First-principles data

Calculations on MoRu<sub>2</sub>Ni [P-6m2] (external pressure of 3 GPa) with r2SCAN meta-GGA yield a lattice constant a of 2.708 Å, a lattice constant c of 8.365 Å, a density of 11.15 g/cm³, a mean distance to the nearest neighbour of 2.579 Å, a shortest distance from Ru to its first shell of neighbours of 2.546 Å and a longest distance from Ru to its first shell of neighbours of 2.708 Å.
Experiment gives unstrained SnSb2Te4 (R-3m) a volume of 31.94 Å³/atom (diffraction). With r2SCAN+rVV10, we obtain for SnSb<sub>2</sub>Te<sub>4</sub> [R-3m] (-2.4% biaxial strain parallel to (0001)) a volume of 31.9 Å³/atom.
Calculations on AgCuTl2S4 [I-42m] with GGA-PBEsol yield a lowest optical phonon at the zone centre (negative if imaginary) of 42.93 cm⁻¹.
Calculations on WTaGe<sub>2</sub>Si<sub>2</sub> [Amm2] with DFT-LDA yield a volume of 14.4 Å³/atom.